{"compound": "B2 CoGa", "space_group": "Pm-3m", "system": "Bi substituting for Ga, 1 in 16", "method": "PBEsol", "DOS near EF (about ±0.4 eV) [states/eV per atom]": 0.613, "near-EF spin polarization [%]": 16.64, "net μ_spin per cell [Bohr magnetons]": 4.739, "largest local spin magnetic moment μ_spin [Bohr magnetons]": 0.384}
{"compound": "eulytine (Bi4Si3O12)", "system": "Ag atom occupying a Si lattice site (Ag(Si)), on 1 of 6 sublattice sites", "method": "PBEsol", "substitution energy [eV]": 10.91}
{"compound": "CdHg3SeTe3", "space_group": "No. 38", "system": "Bi atom occupying a Hg lattice site (Bi(Hg)) (next to 1 Se and 3 Te), on 1 of 12 sublattice sites", "method": "HSE06", "remark": "doubtful: it includes the strain energy of another functional's geometry", "substitution energy [eV]": 1.36}
{"compound": "InGaN2", "space_group": "No. 38", "system": "neutral missing N atom (V(N)) (site 4 of 5), cell size N_atoms = 32", "measured": "In0.5Ga0.5N (alloy, wurtzite, P63mc): band gap 1.75 eV (film, 295 K, optical absorption)", "method": "HLE16", "calculated maximum bandgap in the neighbourhood of the Fermi energy [eV]": 1.659, "calculated energy of the lowest unoccupied state relative to the highest occupied state [eV]": 0.000}
{"compound": "LiNi2P2", "space_group": "No. 139", "system": "Al atom occupying a Li lattice site (Al(Li)), on 1 of 5 sublattice sites", "method": "r2SCAN", "substitution energy [eV]": 1.78}
{"compound": "Ta3Ni", "space_group": "No. 223", "system": "Co atom occupying a Ni lattice site (Co(Ni)), on 1 of 8 sublattice sites", "method": "optPBE-vdW", "DOS near EF (about ±0.4 eV) [states/eV per atom]": 1.009}
{"compound": "Ca2LaCu", "space_group": "No. 99", "system": "Au atom occupying a Cu lattice site (Au(Cu)), on 1 of 8 sublattice sites", "method": "WC", "remark": "doubtful: it includes the strain energy of another functional's geometry", "substitution energy [eV]": -1.49}
{"compound": "Pb8Te", "space_group": "No. 139", "method": "r2SCAN", "volume [Å³/atom]": 31.2}
{"compound": "SiC2N4", "space_group": "Pn-3m", "system": "Ag substituting for Si, 1 in 4", "method": "mBEEF", "calculated maximum bandgap in the neighbourhood of the Fermi energy [eV]": 3.163, "calculated energy of the lowest unoccupied state relative to the highest occupied state [eV]": 0.151}
{"compound": "HfTiZnN", "space_group": "No. 63", "method": "PBEsol+DMFT", "maximum dynamically screened moment of a d shell in the paramagnetic state [Bohr magnetons]": 0.111, "highest instantaneous on-site magnetic moment of the d electrons [Bohr magnetons]": 1.534, "ratio of the quasiparticle effective mass to the band mass": 1.095}
{"compound": "LaCu2GaSn (100) surface", "space_group": "No. 129", "system": "4.4 Å thick film", "method": "r2SCAN", "DOS near EF (about ±0.2 eV) [states/eV per atom]": 0.811}
{"compound": "CsKZnSn", "space_group": "Ama2", "method": "PET-OMAD-S (machine-learned potential)", "GH [GPa]": 5.87, "VRH Young's modulus [GPa]": 15.32, "Poisson's ratio (Voigt–Reuss–Hill average)": 0.304, "longitudinal wave velocity of the polycrystalline aggregate [km s⁻¹]": 2.325, "S-wave velocity of the polycrystalline material [km s⁻¹]": 1.234, "Debye temperature from elastic constants [K]": 121.8}
{"compound": "SrMg2Y (110) surface", "space_group": "No. 123", "system": "13.9 Å thick film", "method": "LDA", "WF [eV]": 3.34}
{"compound": "TaW2Mo", "space_group": "No. 44", "method": "PBEsol", "frequency of the lowest Γ-point optical mode (negative values denote imaginary frequencies) [cm⁻¹]": 151.3}
{"compound": "Be5Zn5S8Te2", "space_group": "Cm", "method": "DD-r2SCANH", "calculated maximum bandgap in the neighbourhood of the Fermi energy [eV]": 2.332, "calculated energy of the lowest unoccupied state relative to the highest occupied state [eV]": 2.332}
{"compound": "La5Ga4Al", "space_group": "No. 123", "method": "HSE06", "DOS near EF (about ±0.2 eV) [states/eV per atom]": 0.318}